First-principles data

Task: estimate the r²SCAN result for Ti2VCN2 in #71.
Answer: mean atomic volume 9.5 Å³ per atom

Task: estimate the r2SCAN+rVV10 result for Cu5Sn2Ta2Te10 in #81.
Answer: mean atomic volume 28.2 Å³ per atom

Measurements on FeSO4·H2O (C2/c) find a volume of 10.12 Å³/atom (298 K, diffraction).
Task: estimate the r2SCAN+U result for szomolnokite (FeSO4·H2O) in #15.
Answer: mean atomic volume 10.2 Å³ per atom

Q: What does r²SCAN give for WFeSi2 in #4?
A: The mean atomic volume is 13.1 Å³ per atom.

Task: estimate the r²SCAN result for Zn3AlCrN4 in #1.
Answer: mean atomic volume 11.6 Å³ per atom

Q: What does r2SCAN+U give for Al2WO6 in #136?
A: The mean atomic volume is 9.6 Å³ per atom.

Q: What does r²SCAN give for ScIrS3 in P-1?
A: The mean atomic volume is 19.4 Å³ per atom.

Q: What does r2SCAN+rVV10 give for CuAl2SbO6 in #1?
A: The mean atomic volume is 10.1 Å³ per atom.

Q: What does r2SCAN+rVV10 give for NbSeF2 in #2?
A: The mean atomic volume is 18.4 Å³ per atom.

Q: What does r2SCAN+rVV10 give for Ir2MoO7 in #36?
A: The mean atomic volume is 11.1 Å³ per atom.

Task: estimate the r²SCAN result for Cu3ZnO4 in #13.
Answer: mean atomic volume 10.5 Å³ per atom

Q: What does r2SCAN+U+rVV10 give for CrTiF8 in P-1?
A: The mean atomic volume is 14.2 Å³ per atom.

Measurements on PbZrO3 (Pbam) find a volume of 14.25 Å³/atom (300 K, diffraction).
Task: estimate the r²SCAN result for cubic perovskite PbZrO3.
Answer: mean atomic volume 14.4 Å³ per atom

In experiments on MgTe (P63mc), the volume is 32.42 Å³/atom (diffraction).
Q: What does r2SCAN+rVV10 give for MgTe in F-43m?
A: The mean atomic volume is 33.4 Å³ per atom.

Task: estimate the r2SCAN+rVV10 result for Y3AlSb4 in Pmn21.
Answer: mean atomic volume 29.6 Å³ per atom

Task: estimate the r2SCAN+rVV10 result for Mg2Sc2Te5 in #12.
Answer: mean atomic volume 28.2 Å³ per atom

Task: estimate the r²SCAN result for MgAl3O in P4/nmm.
Answer: mean atomic volume 13.7 Å³ per atom

Q: What does r2SCAN+rVV10 give for Sn3NbTe5 in #63?
A: The mean atomic volume is 30.6 Å³ per atom.

Task: estimate the r²SCAN result for TiGe2N4 in #62.
Answer: mean atomic volume 12.2 Å³ per atom

Q: What does r2SCAN+rVV10 give for NdPd3H4 in #113?
A: The mean atomic volume is 10.8 Å³ per atom.

Task: estimate the r²SCAN result for InSbO4 in #18 (without spin polarization).
Answer: mean atomic volume 12.0 Å³ per atom

Q: What does r²SCAN give for PtInSi2 in Cmce?
A: The mean atomic volume is 18.4 Å³ per atom.

Task: estimate the r2SCAN+U result for CuNiFeSnO5 in Pmn21.
Answer: mean atomic volume 11.7 Å³ per atom

Q: What does r2SCAN+rVV10 give for BeGa2Te2 in #156?
A: The mean atomic volume is 25.6 Å³ per atom.